Calculated properties

Compound & Symmetry & Case & Functional & Volume per atom [Å³/atom] & lab value \\
\hline
CuAlS2 & P-4m2 & at 9 GPa & PET-MAD-S 1.6+D3(BJ) (machine-learned potential) & 16.6 & CuAlS2 (I-42d) at ambient pressure: volume 18.38 Å³/atom (diffraction) \\
CuAuSn & F-43m & - & DFT (r2SCAN) & 19.0 & - \\
Rb$_2$NaP & P6$_3$/mmc & - & DFT (PBEsol) & 33.0 & - \\
MgCdZnO$_3$ & P-3m1 & -3% axial strain in the [0001] direction & r2SCAN-L & 10.6 & - \\
LaNi$_4$Al & Cmmm & - & SG4 & 14.4 & - \\
Ru$_2$AuAl$_3$ & Cmmm & - & DFT (PBEsol) & 13.8 & - \\
magnesium telluride & R3m & - & PBEsol+D3(BJ) & 32.4 & MgTe (P63mc): volume 32.42 Å³/atom (diffraction) \\
Ta$_2$WRh & Fm-3m & - & MS2 & 16.0 & - \\
CaCdCu4O6 & Pmm2 & +3% biaxial strain in the (100) plane & hybrid DFT (HSE06) & 12.7 & - \\
HfPt$_2$Si$_2$ & I4/mmm & - & TM & 15.6 & - \\
VIrSb & F-43m & under 2.5 GPa & r2SCAN+rVV10 & 18.3 & - \\
Mg2PtRhCu4 & I4/mmm & - & r2SCAN+SOC & 13.4 & - \\
Al4Te3SeAt4 & P1 & - & HSE06+D3(BJ) & 33.7 & - \\
1T-SnSe2 & P-3m1 & -1.5% biaxial strain in the (0001) plane & r2SCAN+D3(BJ) & 25.8 & unstrained SnSe2 (P-3m1): volume 25.64 Å³/atom (diffraction) \\
Ca$_3$YLu$_2$Co$_6$ & Cmmm & - & DFT (r2SCAN) & 18.1 & - \\
Pd2AgGa & I4/mmm & - & hybrid DFT (HSE06) & 15.3 & - \\